Simulation summary

DFT (r2SCAN) predicts that tetragonal Ag₃CuS₂ in I4₁/a (+1.6% biaxial strain in the (001) plane) (remark: doubtful) has a hole mass (harmonic mean over directions) of 0.715 m_e. DFT (PBEsol) predicts that orthorhombic IrAsTe in Pca2₁ (-1.5% uniaxial strain along [010]) has a volume of 19.4 Å³ per atom. DFT (r2SCAN) gives trigonal PbNi₂Cl₆ in P3̄1m a net moment of 0.44 μB per atom. hybrid DFT (HSE06) predicts that Cu3GeO4 in I-42m has a net moment of 0.12 μB per atom. rVV10 gives monoclinic C₁₄H₈S₆ in P2₁/c (at 2 GPa) a mean electron mass of 1.82 electron masses. PET-OMat-S (machine-learned potential) gives tetragonal Ta₅W₄Co in P4/mmm a bulk modulus of 229 GPa. rSCAN predicts that tetragonal Y₂NiAl₄Ge₂ in I4/mmm (remark: doubtful) has a density of states within about 0.2 eV of the Fermi level of 0.336 states/eV per atom. DFT (PBEsol) gives tetragonal YTaN₂O in P4mm (at 10 GPa) a hole mass (harmonic mean over directions) of 0.388 m_e, a shear modulus (Hill average) of 70.05 GPa, a Young's modulus (Hill average) of 188.2 GPa, an elastic constant C11 of 337.3 GPa and an elastic constant C12 of 153.4 GPa. PET-OMat-S (machine-learned potential) predicts that trigonal Ce₂AgAuSi₂ in P3m1 (-1.5% uniaxial strain along [1-100]) has an energy relative to the unstrained cell of 1.755 meV/atom and a uniaxial stress, positive in tension of -1.654 GPa. DFT (PBEsol) predicts that monoclinic Ti₂TaNbCo₄Al₄ in Cm has a volume of 13.6 Å³ per atom. DFT (PBEsol) predicts that Na3MoO4 in I-42m has a volume of 15.0 Å³ per atom. HSEsol predicts that trigonal Hf₃S₂Se₂Te₂ in P3m1 has a calculated band gap of 0.00 eV. rSCAN predicts that monoclinic Ga₃AlN₂As₂ in Pm (remark: doubtful: it includes the strain energy of another functional's geometry) has an energy of formation of -0.43 eV per atom. hybrid DFT (HSE06) predicts that monoclinic BaCdTiSe₄ in P2₁/m (+2% biaxial strain in the (100) plane, other dimensions held) has a calculated smallest direct gap of 2.561 eV. DFT (PBEsol) predicts that hexagonal AuBiO₂ in P6₃/mmc has a mean electron mass of 0.43 electron masses. PBEsol+DMFT gives monoclinic MnCrF₅ in C2/c a largest lasting moment of a d shell in the paramagnet of 4.917 μB and a largest instantaneous moment of a d shell of 4.925 μB. hybrid DFT (HSE06) predicts that monoclinic Cu₂ZnGa₂S₅ in Cm has a calculated smallest direct gap of 1.756 eV. MS0 gives hexagonal Sr₂FeCuP₂ in P6̄m2 (remark: not the ground state; doubtful: the cell isn't fully relaxed) an energy of formation of -0.69 eV per atom. HSEsol predicts that Ca2Co3Ag in R-3m (remark: doubtful) has a volume of 18.0 Å³ per atom. DFT (LDA) gives Ba3TaS6 in C2/m an energy of formation of -1.76 eV per atom. DFT (PBEsol) predicts that cubic PuCo₃C in Pm3̄m has a lowest optical phonon at the zone centre (negative if imaginary) of -38.58 cm⁻¹. DFT (PBEsol) predicts that tetragonal Pd₄Cd₃Al in I4/mmm has a lowest optical phonon at the zone centre (negative if imaginary) of 92.71 cm⁻¹. DFT (r2SCAN) predicts that α-AgSbS₂ in C2/c (+2.4% biaxial strain in the (100) plane) has a lattice constant a of 12.52 Å, a lattice constant b of 4.726 Å, a lattice constant c of 13.58 Å, a density of 4.916 g/cm³, a mean distance to the nearest neighbour of 2.454 Å and a shortest distance from S to its first shell of neighbours of 2.393 Å. In the lab, AgSbS2 (C2/c) shows a = 12.859, c = 13.227 Å (295 K, powder XRD, on the paper's own axes). In the lab, unstrained AgSbS2 (miargyrite, C2/c) shows a density of 5.25 g/cm³ (specific gravity of mineral). DFT (PBEsol) gives Z-phase TaCrN in P4/nmm a density of states within about 0.2 eV of the Fermi level of 0.357 states/eV per atom, a shear modulus (Hill average) of 186.3 GPa, a Young's modulus (Hill average) of 469.2 GPa, an elastic constant C11 of 611.0 GPa, an elastic constant C12 of 283.0 GPa and an elastic constant C13 of 152.5 GPa. DFT (PBEsol) predicts that tetragonal HfMn₂As₂ in I4/mmm has an elastic constant C33 of 287.8 GPa, an elastic constant C44 of 58.45 GPa, a Poisson's ratio (Hill average) of 0.354, a longitudinal speed of sound in a polycrystal of 5.112 km/s, a transverse speed of sound in a polycrystal of 2.429 km/s and an elastic Debye temperature of 333.3 K. DFT (r2SCAN) gives cubic NiGe in Pm3̄m a transverse speed of sound in a polycrystal of 1.073 km/s and an elastic Debye temperature of 156.5 K. DFT (r2SCAN) predicts that SrCa2Sc4O9 in R32 (remark: doubtful) has a mean electron mass of 1.32 electron masses. PET-OMat-S (machine-learned potential) gives trigonal V₄MoSi₃C₈ in P3m1 (remark: without LO-TO splitting) a top optical phonon of 754 cm⁻¹. r2SCAN+D3(BJ) gives orthorhombic AgF₂ in Cmce a lattice constant a of 5.682 Å, a lattice constant b of 5.621 Å, a lattice constant c of 5.193 Å, a density of 5.840 g/cm³, a mean distance to the nearest neighbour of 2.082 Å and a shortest distance from Ag to its first shell of neighbours of 2.082 Å. Experimentally, AgF2 (Pbca) has a density of 5.942 g/cm³ (293 K). optPBE-vdW predicts that orthorhombic AuSbS₂ in Pnma (at 3 GPa) has an onset of strong absorption (10 per μm) of 1.511 eV, a reflectance at 589 nm of 47.49 %, a refractive index at 589 nm of 4.256, an extinction coefficient at 589 nm of 2.190, a refractive index at 193 nm of 1.787 and an extinction coefficient at 193 nm of 1.969. GLLB-SC predicts that tetragonal CsRbK₂Sr₄Bi₄ in I4mm (-0.8% biaxial strain in the (001) plane) has a mean electron mass of 0.21 electron masses. hybrid DFT (HSE06) predicts that TiO2 in P6222 has a density of 2.264 g/cm³, a mean distance to the nearest neighbour of 1.801 Å, a lattice constant a of 5.695 Å, a lattice constant c of 6.257 Å and a mean distance from the Ti site to its 4 nearest neighbours of 1.801 Å. Measurements on TiO2 (phase not stated) find a density of 4.26 g/cm³.